Computed values

## delta′-niobium mononitride(10-10), 10.3 Å thick film
DFT (LDA) results
work function: 3.34 eV
expt.: NbN (phase not stated): work function = 3.92 eV

## AlGa2N3 (Cm)
r²SCAN+D3(BJ) results
cell volume per atom: 11.0 A^3/atom

## Te2VZr6 (P-62m)
DFT-r2SCAN results
cell volume per atom: 21.7 A^3/atom

## CdHgS3Zn(11-20) (P3m1), 4.1 Å thick film
PET-MAD-S 1.6 (machine-learned potential) results
surface energy: 0.29 J m-2

## germanium monoselenide (GeSe), nanosheet
LDA+SOC results
electron affinity: 3.75 eV

## NiAs-type chromium monotelluride(11-20), 4.0 Å thick film
DFT-PBEsol results
magnetization M: 1.71 Bohr magnetons per atom

## magnesia (MgO) (Fm-3m)
PBE0@PBE results
calculated band gap: 6.87 eV
expt.: band gap = 7.8 eV

## sodium hydride (NaH) (I4/mmm), neutral O interstitial, +1% biaxial strain in the (001) plane, 32-atom supercell
HSE06@PBE results
calculated widest DOS gap near the Fermi level E_F: 4.735 eV
calculated occupied-unoccupied gap: 4.735 eV

## 3C-silicon carbide(110) (F-43m), film thickness: 15.4 Å, termination: H
HSE06@PBE results
electron affinity: 3.07 eV

## Ge4H, nanosheet, H → Cl in the outermost H layer
DFT-PBEsol results
electron affinity: 5.65 eV

## C3Ta2W (P2_1/m)
PW91 results
density of states within about 0.4 eV of the Fermi energy: 0.387 states/eV per atom

## antifluorite Be2B (Fm-3m), Ni substituting for Be, 1 in 32
DFT-PBEsol results
remark: doubtful: it includes the strain energy of another functional's geometry
ΔE_sub: -0.44 eV

## sinoite (disilicon dinitride oxide)
DFT-PBEsol results
lattice parameter a: 8.921 Å
b: 5.518 Å
lattice constant c: 4.865 Å
mass density: 2.779 g/cc
mean nearest-neighbour (NN) spacing: 1.669 Å
minimum nearest-neighbour distance: 1.631 Å
expt.: a = 8.872, b = 5.492, c = 4.849 Å (diffraction, on the paper's own axes), density = 2.84 g/cm³ (sinoite)

## PbSi11 (P3m1)
DFT-PBEsol results
density of states within about 0.4 eV of the Fermi energy: 0.109 states/eV per atom

## Ru2Si3WZr3(010) (Amm2), 5.9 Å thick film
DFT-PBE results
surface energy: 2.48 J m-2

## I3S2SbSn2 (Cmc2_1), nanosheet, 2L
DFT (LDA) results
electron affinity: 4.48 eV